DFT results

crystal; space group; case; lab value; method; remark; result
Co2F7Rb; Cmmm; -; -; r2SCAN; -; max. atomic spin moment m_s 3.170 μB
rhodochrosite (MnCO3); R-3c; spins ferromagnetic; MnCO3 (calcite, R-3c): ordered moment 5 μB (for Mn); PBE; -; max. atomic spin moment m_s 4.429 μB
alpha-quartz-type FeO4P; P3121; -1.5% biaxial strain in the (11-20) plane, other dimensions held; FeO4P (Pnma): ordered moment 4.15 μB (for Fe, at 2 K, by neutron diffraction, on a powder); PBEsol; not the ground state; "max. atomic spin moment m_s 3.960 μB; strain energy 1.723 meV/atom; avg. in-plane stress (+ = tension) -0.874 GPa"
CrNb2O9Sr3; P-3m1; -; -; r2SCAN; -; max. atomic spin moment m_s 2.630 μB
LiO5V2; Pmmn; -; -; PBE; -; max. atomic spin moment m_s 0.601 μB
α-MnTe; P63/mmc; -; ordered moment 5 μB (NiAs type, for Mn); PBE; -; max. atomic spin moment m_s 4.075 μB
Al2BiMnO6; R3; -; -; r2SCAN; -; max. atomic spin moment m_s 3.940 μB
trigonal Bi2MnSe4; -; -; Bi2MnSe4 (C2/m): ordered moment 3.45 μB (single crystal, for Mn, 4.2 K, single-crystal neutron diffraction); LDA; -; max. atomic spin moment m_s 4.251 μB
Al2Co3GeO8; Imm2; -; -; PBEsol; -; max. atomic spin moment m_s 2.204 μB
HfN3VZr; I4mm; -; -; PBEsol; doubtful; max. atomic spin moment m_s 0.857 μB
LaMnO3Rb; C2/m; -; -; r2SCAN; -; max. atomic spin moment m_s 4.310 μB
Al2In2O9V2; Pbam; -; -; r2SCAN; -; max. atomic spin moment m_s 1.020 μB
F7Li4Mn; F-43m; -; -; PBEsol; -; max. atomic spin moment m_s 3.626 μB
CaMgCrO4; Fmm2; -; -; PBE; not the ground state; max. atomic spin moment m_s 1.686 μB
Bi2MnSe2Te2; R3m; -2% biaxial strain in the (0001) plane; -; rev-vdW-DF2; -; "max. atomic spin moment m_s 4.174 μB; strain energy 5.743 meV/atom; avg. in-plane stress (+ = tension) -1.591 GPa"
FO4Pb3V; I4/mcm; -; -; r2SCAN; -; max. atomic spin moment m_s 1.740 μB
O4TaV; I-4m2; spins alternating (110) planes; -; r2SCAN; -; max. atomic spin moment m_s 1.719 μB
Mn3O6Te; R-3; -0.75% biaxial strain in the (11-20) plane; -; r2SCAN; not the ground state; "max. atomic spin moment m_s 4.538 μB; strain energy 1.048 meV/atom; avg. in-plane stress (+ = tension) -1.619 GPa"
CoF4Mn; Cmmm; +1.6% uniaxial strain along [100], other dimensions held; -; PBEsol; -; "max. atomic spin moment m_s 4.488 μB; strain energy 0.999 meV/atom; uniaxial tensile stress (negative in compression) 2.791 GPa"
CaMnSSe; R3m; -; -; PBEsol; not the ground state; max. atomic spin moment m_s 4.274 μB
As4BaNi8; I4/m; -; -; PBE; -; max. atomic spin moment m_s 0.000 μB
AlVO3; R3c; -; -; r2SCAN; -; max. atomic spin moment m_s 1.514 μB
MnP-type FeP; -; +3% biaxial strain in the (010) plane, other dimensions held; unstrained FeP (MnP-type orthorhombic, helimagnetic, Pnma): ordered moment 0.37 μB (for Fe, neutron diffraction); vdW-DF-C09; -; max. atomic spin moment m_s 0.662 μB
BaGe2O8V2; P-3m1; -; -; PBE+U; -; max. atomic spin moment m_s 1.870 μB